Formula  Symmetry  Case  Functional  Remark  Result  expt.
AgPbSeF  P4/nmm  +2% biaxial strain in the (001) plane  HSE06  -  computed E$_{g}$ (direct) 2.363 eV; strain energy 3.791 meV per atom; mean in-plane stress (negative in compression) 1.558 GPa  -
Ca$_{2}$MoSeO$_{8}$  I$\bar{4}$  -  LMBJ  -  computed E$_{g}$ (direct) 4.777 eV  -
Pb$_{2}$Mg$_{5}$S$_{4}$Se$_{3}$  R3m  in the Hg$_{2}$Mg$_{5}$S$_{4}$Se$_{3}$ lattice  HSE06  -  computed E$_{g}$ (direct) 2.042 eV  -
Pb3Sn2SeTe4  Imm2  -  HSE06  -  computed E$_{g}$ (direct) 0.597 eV  -
6H-SiC  -  P63mc starting geometry  QSGW  -  computed E$_{g}$ (direct) 4.510 eV  SiC (cubic, F-43m): smallest direct gap = 6.0 eV (300 K)
Cu$_{2}$O  Pn$\bar{3}$m  shear strain of +2.25% between the [110] and [001] directions  HSE06  -  computed E$_{g}$ (direct) 1.938 eV; m$_{h}$* (harmonic average over directions) 0.526 m_0; strain energy 0.245 meV per atom; shear stress τ 0.290 GPa  unstrained Cu2O (Pn-3m): band gap = 2.1 eV (298 K), hole mass = 0.61 m_e
MgCd$_{3}$Se$_{3}$Te  P3m1  -  HSE06  -  computed E$_{g}$ (direct) 1.227 eV  -
FrNa$_{2}$LiCu$_{2}$P$_{2}$  C2/m  under an applied pressure of 3 GPa  B3PW91  doubtful  computed E$_{g}$ (direct) 1.490 eV; median optical excitation energy 4.436 eV  -
CSe2  R-3c  at 1 GPa  HSE06+D3  -  computed E$_{g}$ (direct) 2.976 eV  -
Ga2InB2As5  Imm2  -  HSE06  -  computed E$_{g}$ (direct) 0.655 eV  -
NaBeAs  P63/mmc  -  HSE12s  -  computed E$_{g}$ (direct) 2.197 eV  -
InWN3  Pmc21  +3% biaxial strain in the (001) plane  HSE06  -  computed E$_{g}$ (direct) 2.101 eV; median optical excitation energy 4.635 eV  -
Cd$_{6}$HfO$_{8}$  Fm$\bar{3}$m  under an applied pressure of 2 GPa  HSE06  -  computed E$_{g}$ (direct) 1.585 eV  -
Ga$_{5}$Al$_{3}$As$_{8}$  Cm  under an applied pressure of 4 GPa  r2SCAN  -  computed E$_{g}$ (direct) 1.461 eV  -
KClF$_{6}$  R$\bar{3}$m  +0.8% (11$\bar{2}$0) biaxial strain  DSH  -  computed E$_{g}$ (direct) 7.154 eV  -
C$_{4}$O$_{2}$S$_{4}$  P2$_{1}$/c  under an applied pressure of 0.5 GPa  HSE06+D3  -  computed E$_{g}$ (direct) 3.561 eV; m$_{h}$* (harmonic average over directions) 3.599 m_0  -
HP1-SiS$_{2}$  P2$_{1}$/c  shear strain of +1.2% between the [010] and [100] directions  PBEsol+D3(BJ)  -  computed E$_{g}$ (direct) 3.314 eV  -
SbI$_{3}$  P$\bar{3}$1m  -  HSE06  -  computed E$_{g}$ (direct) 2.339 eV  SbI3 (R-3): band gap = 2.3 eV
C6H18Cl2N2Pd  C2/m  -  r2SCAN+rVV10  -  computed E$_{g}$ (direct) 2.536 eV  -
BaSrPb$_{4}$O$_{6}$  Amm2  in the BaSrSn$_{4}$O$_{6}$ lattice  optB88-vdW  -  computed E$_{g}$ (direct) 1.188 eV  -
ZnGa$_{2}$S$_{2}$TeSe  P1  -0.8% [001] uniaxial strain  PBEsol  -  computed E$_{g}$ (direct) 1.438 eV  -
4H-ZnS  -  +0.5% (11$\bar{2}$0) biaxial strain  HSE06  -  computed E$_{g}$ (direct) 3.309 eV; median optical excitation energy 7.665 eV; mean in-plane stress (negative in compression) 0.643 GPa  unstrained ZnS (4H, P63mc): band gap = 3.85 eV
Cu$_{4}$Zn$_{2}$SiGeSe$_{4}$Te$_{4}$  Amm2  in the Cu$_{4}$Zn$_{2}$SiGeS$_{4}$Te$_{4}$ lattice  HSE06  -  computed E$_{g}$ (direct) 0.565 eV  -
HfCl$_{2}$  Fmm2  in the TiCl$_{2}$ lattice  HSE06+D3  -  computed E$_{g}$ (direct) 2.277 eV  -
La$_{2}$STeH$_{2}$  P$\bar{3}$m1  +2% [1$\bar{1}$00] uniaxial strain  PBEsol+D3(BJ)  -  computed E$_{g}$ (direct) 1.701 eV  -
C20H8S2  P21/c  at 6 GPa  optB88-vdW  -  computed E$_{g}$ (direct) 1.948 eV  -
SiCl$_{4}$  I$\bar{4}$3m  under an applied pressure of 1 GPa  PBEsol+D3(BJ)  -  computed E$_{g}$ (direct) 6.142 eV  -
Na$_{2}$TiWN$_{4}$  I$\bar{4}$  -  WC  -  computed E$_{g}$ (direct) 2.500 eV  -
Ba$_{2}$Pb$_{4}$HfO$_{8}$  I4/mmm  -  HSE06  -  computed E$_{g}$ (direct) 1.796 eV  -
InS  Pnnm  +1.5% uniaxial strain along [001], other dimensions held  HSE06  doubtful: a control may not isolate what it is meant to, or may not be quite as described  computed E$_{g}$ (direct) 2.643 eV; m$_{h}$* (harmonic average over directions) 0.710 m_0; strain energy 1.521 meV per atom; applied uniaxial stress (σ > 0 for tension) 1.187 GPa  unstrained InS (orthorhombic, Pnnm): smallest direct gap = 2.58 eV (single crystal, 10 K, optical absorption)
C2H6Cl2STe  P21  -  HSEsol  -  computed E$_{g}$ (direct) 3.344 eV  -
fergusonite LaNbO$_{4}$  C2/c  -  DSH  -  computed E$_{g}$ (direct) 6.783 eV  band gap = 4.35 eV (monoclinic fergusonite, powder, UV-vis diffuse reflectance)